Computed values

formula	symmetry	case	measured	theory	result
γ-TeO₂	-	[010]–[001] shear strain: +4.5%	unstrained TeO2 (alpha, tetragonal paratellurite, P41212): electronic permittivity = 5.38 (single crystal, along c, 300 K, FT-IR reflectance); unstrained TeO2 (phase not stated): refractive index = 2.35 (visible)	GGA-PBEsol	lowest zone-centre optic mode frequency (negative when imaginary) 56.19 1/cm; mean high-frequency relative permittivity 5.447; n_avg (long-wavelength limit, mean over directions) 2.334
YLaAl4	F-43m	-	-	HSE	lowest zone-centre optic mode frequency (negative when imaginary) 139.3 1/cm